When ScGe3O6H3 (space group #160) is calculated with GGA-PBEsol, the calculated smallest direct gap is 2.161 eV. We ran GGA-PBEsol on ilmenite-type ZnGeO3 (space group R-3) and found that its calculated smallest direct gap is 2.497 eV. When double perovskite MgLa2GeO6 is calculated with DD-PBE0, the calculated smallest direct gap is 6.637 eV. When Pb5MgSe3Te3 (space group #156) (at the lattice parameters of Pb5CdSe3Te3) is calculated with DFT-LDA, the calculated smallest direct gap is 0.557 eV. When InS (space group #58) (applied [010]–[100] shear of +2.25%) is calculated with DFT-LDA (remark: doubtful: it relaxed to a cell whose proportions differ from the given one's by over 8%), the calculated smallest direct gap is 1.333 eV. Experimentally, unstrained InS (orthorhombic, Pnnm) has a smallest direct gap of 2.58 eV (single crystal, 10 K, optical absorption). When Mg2SnS4 (space group #36) is calculated with HSE, the calculated smallest direct gap is 2.096 eV. Experimentally, Mg2SnS4 (orthorhombic, Pnma) has a band gap of 2.05 eV (approximate). We ran HSE on Ba2ZnSeO6 (space group Fm-3m) (+2.4% uniaxial strain along [001], other dimensions held) and found that its calculated smallest direct gap is 1.227 eV, its energy relative to the unstrained cell is 2.860 meV/atom and its uniaxial stress, positive in tension is 3.277 GPa. We ran HSE on Ti4S2Te3Se3 (space group #6) and found that its calculated smallest direct gap is 0.550 eV. We ran r2SCAN+D3(BJ) on Bi2OS2 (space group #129) (at 2 GPa) and found that its calculated smallest direct gap is 1.056 eV. As measured, Bi2OS2 (P4/nmm) has an optical gap of 0.99 eV (from a Tauc plot that assumes a direct transition, at an unstated temperature, by diffuse reflectance, on a powder). When GaAl4PAs4 (space group Imm2) (on the lattice of InAl4PAs4) is calculated with HSE, the calculated smallest direct gap is 2.109 eV. We ran HSE on BaPbHgO2Cl2 (space group #8) and found that its calculated smallest direct gap is 4.242 eV, its shear modulus (Hill average) is 13.25 GPa, its Young's modulus (Hill average) is 34.78 GPa, its Poisson's ratio (Hill average) is 0.312, its longitudinal speed of sound in a polycrystal is 2.753 km/s and its transverse speed of sound in a polycrystal is 1.438 km/s. We ran r²SCAN on GeSeS (space group P2/m) (on the lattice of PbSeS) and found that its calculated smallest direct gap is 0.475 eV. We ran GW (G0W0 from r2SCAN) on Sr2HgAsSb (space group #36) ((001) in-plane biaxial strain of +0.5%) and found that its calculated smallest direct gap is 0.422 eV. When vacancy-ordered double perovskite Cs2PtCl6 (uniaxial strain ∥ [110]: +1.6%, transverse dimensions constant) is calculated with DSH, the calculated smallest direct gap is 5.187 eV. Experimentally, unstrained Cs2PtCl6 (Fm-3m) has an optical gap of 2.16 eV (powder). We ran mBJ on RbKH2S2O6 (space group P1) (+3% uniaxial strain along [001]) and found that its calculated smallest direct gap is 7.208 eV. When Hf3S5Se (space group #146) is calculated with sX-LDA, the calculated smallest direct gap is 1.804 eV. When Hf3S5Se (alloy, P-3m1) is measured, the band gap is 1.73 eV (300 K, optical absorption edge). We ran DD-RSH-CAM on MgAgAs-type TiPtGe (under uniaxial strain of +1.5% in the [110] direction) and found that its calculated smallest direct gap is 2.359 eV. When MoWN4 (space group #187) ((11-20) in-plane biaxial strain of +3%) is calculated with PBE0 (remark: doubtful: the step to a band edge, which was taken from another method's bands, may not hold here), the calculated smallest direct gap is 2.079 eV. We ran HSE on SrO2 (space group #139) (at 6 GPa) and found that its calculated smallest direct gap is 4.558 eV and its hole mass (harmonic mean over directions) is 2.222 m_e. When hexagonal CdTe is calculated with B3PW91, the calculated smallest direct gap is 1.829 eV. Experimentally, CdTe (P63mc) has a band gap of 1.47 eV (film, UV-Vis absorption). We ran TASK on P (space group R-3m) (+2.4% uniaxial strain along [0001], other dimensions held) and found that its calculated smallest direct gap is 4.159 eV. In experiments on unstrained P (black phosphorus (orthorhombic), Cmce), the band gap is 0.33 eV (4.4 K, scanning tunneling spectroscopy). We ran AM05 on GeSi5N8 (space group #216) and found that its calculated smallest direct gap is 3.498 eV. We ran mTASK on Ag3CuS2 (space group #88) and found that its calculated smallest direct gap is 1.758 eV. Experiment gives Ag3CuS2 (tetragonal, I41/amd) a band gap of 1.05 eV (298 K, direct, approximate value). We ran evGW0@r2SCAN on AgGaOS (space group #14) and found that its calculated smallest direct gap is 2.177 eV and its median energy of the optical transitions is 7.217 eV.